First-principles data

compound; symmetry; case; method; result; expt.
AgIn3Sb2Te2; P-4m2; -; r2SCAN with independent particles and HSE06's gap, where absorption reaches 1 per μm; photon energy at which the absorption coefficient reaches 1 μm⁻¹ 0.70 eV; -
SnHgCuAgTe4; I-4; -; DFT-r2SCAN; "density ρ 6.48 g cm⁻³; formation energy ΔEcp relative to the most competing phases -2 meV per atom; cohesive energy (E_coh) 2.63 eV atom⁻¹"; -
thallium niobium selenide Tl2Nb3Se6; R32; -; DFT-r2SCAN; magnetic moment per atom 0.00 Bohr magnetons per atom; -
Zr-Pt compound ZrPt; Pm-3m; -; G₀W₀@r2SCAN; "G0W0 quasiparticle lifetime of electrons 2 eV above the Fermi level 2.7 fs; G0W0 electron inelastic mean free path at 2 eV 1.89 nm; G0W0 electron inelastic mean free path at 5 eV 0.6 nm; G0W0 hole lifetime at 2 eV 3.6 fs; G0W0 hole inelastic mean free path at 2 eV 2.7 nm"; -
sodium magnesium tin telluride Na2MgSnTe4; I-42m; -; DFT-HSE06; calculated VBM–CBM gap 1.26 eV; -
titanium zinc boride Ti3ZnB4; Pmmm; -; DFT-r2SCAN; bulk modulus B0 201 GPa; -
barium scandium oxide Ba3Sc4O9; R-3; -; DFT-r2SCAN; bulk modulus B0 132 GPa; -
gadolinium copper oxide Gd3CuO6; P-1; -; DFT-HSE06; "calculated Eg (direct) 2.55 eV; calculated energy gap including spin-orbit interaction 2.23 eV; density ρ 7.82 g cm⁻³; formation energy ΔEcp relative to the most competing phases 41 meV per atom"; -
barium chromium sulfide Ba3CrS5; P63/mcm; -; r2SCAN, for the best-conducting or the mean polarisation; "threshold energy for interband transitions to give ε″ = 1 (most conductive or averaged polarisation) 1.12 eV; energy of the lowest-lying plasmon mode for the most conducting or the mean polarization 1.68 eV"; -
TaNi3Pt4; I4/mmm; -; DFT-r2SCAN; formation energy -0.40 eV atom⁻¹; -
Cd2TeSe; P-4m2; -; DD-RSH-CAM with spin-orbit coupling; calculated excess of the smallest direct bandgap over the fundamental bandgap at the DD-RSH-CAM level 0.00 eV; -
yttrium indium oxide Y6In2O; Fm-3m; -; DFT-r2SCAN; "density ρ 5.67 g cm⁻³; formation energy ΔEcp relative to the most competing phases 58 meV per atom; cohesive energy (E_coh) 4.59 eV atom⁻¹; DOS at the Fermi level 0.69 per eV per atom"; -
barium strontium zirconium oxide BaSrZr2O6; P4/mmm; start: r²SCAN; GW (G₀W₀@r2SCAN); calculated VBM–CBM gap 5.35 eV; -
AlScCO; R-3m; temperature: 300; Boltzmann equation in r2SCAN; "κl,avg (300 K, phonon BTE, r2SCAN) 17.28 W m⁻¹ K⁻¹; lattice thermal conductivity along the least conductive direction at 300 K (BTE, r2SCAN) 17.07 W m⁻¹ K⁻¹; max/min LTC anisotropy at 300 K (DFT-r2SCAN + BTE) 1.02; mean relative spectral width of the phonon modes at 300 K from Boltzmann transport theory at the r²SCAN level 1.85 %; fraction of the phonon thermal conductivity carried by interband tunneling at 300 K (r2SCAN BTE) 1.79 %"; -
manganese platinum antimonide MnPtSb; F-43m; -; r2SCAN+DMFT at 600 K with a fixed double counting; "relative resistivity variation (assumed scattering rate 1/τ → 0.1/τ) 5 %; paramagnetic-state power factor at 600 K from dynamical mean-field theory 1.2 μW/(cm K²); electronic contribution to the thermal conductivity at 600 K (DMFT) 8.9 W m⁻¹ K⁻¹"; -
spinel ZnIn2O4; Fd-3m; -; DFT-r2SCAN; "wavenumber of the strongest IR band 362 1/cm; integrated molar absorption coefficient of the strongest IR line 3401 km/mol per formula unit; volume-normalised total infrared band strength 46.73 km/mol per Å³; fraction of the total IR intensity in the strongest line 82 %; highest Γ-point phonon frequency without LO–TO splitting 596 1/cm"; -
strontium tin sulfide SrSn3S4; R-3m; -; r2SCAN+rVV10; "density ρ 4.71 g cm⁻³; formation energy ΔEcp relative to the most competing phases 103 meV per atom; cohesive energy (E_coh) 3.99 eV atom⁻¹"; -
BaCu2SnS4; P3121; -; DFT-HSE06; "calculated Eg (direct) 1.65 eV; calculated energy gap including spin-orbit interaction 1.63 eV"; band gap = 1.88 eV (UV-vis diffuse reflectance), band gap = 1.96 eV (powder, 295 K, diffuse reflectance)
yttrium cadmium silicide Y6CdSi2; Immm; -; DFT-r2SCAN; magnetic moment per atom 0.00 Bohr magnetons per atom; -
SiTe; Pnma; -; r2SCAN+D4; magnetic moment per atom 0.00 Bohr magnetons per atom; -
magnesium zinc selenide MgZn7Se8; F-43m; -; DFT-HSE06; maximum directional lattice thermal conductivity κ_lat at T = 300 K (BTE with HSE06 force constants) 12.56 W m⁻¹ K⁻¹; -
Cu2VO7As; Cm; -; r2SCAN+U; "highest magnetic moment on any atom 0.73 μB; net magnetization 0.00 T; E(lowest non-FM order) − E(FM) -6 meV per magnetic atom"; -
InCu2BSe4; I-4; -; AMSET without the carriers' screening of phonons (r2SCAN's bands fitted to HSE06's, with spin-orbit coupling); "AMSET-calculated hole mobility μh at 600 K 22 cm2/V·s; p-type PF_max (AMSET, 600 K) 21.0 μW/(cm K²); AMSET-predicted Seebeck coefficient α at nh = 10¹⁹ cm⁻³ and T = 600 K 451 μV/K; ZT_max (p-type, T = 600 K, κph assumed) 0.75; second-best-axis μp at 600 K computed with AMSET 19 cm2/V·s; intrinsic hole–polar-phonon scattering rate at 600 K 86.3 per ps"; -
tantalum niobium carbide Ta3NbC; C2/m; -; DFT-r2SCAN; "intermediate-to-maximum principal plasma frequency ratio 0.70; solar absorption efficiency of a flat surface 40 %; visible light transmission (VLT) at 200 nm film thickness 0.00 %; −ε1/ε2 at 555 nm 0.00; reflectance (555 nm) 54 %; reflectivity difference ΔR between polarisations at λ = 555 nm 4 points"; -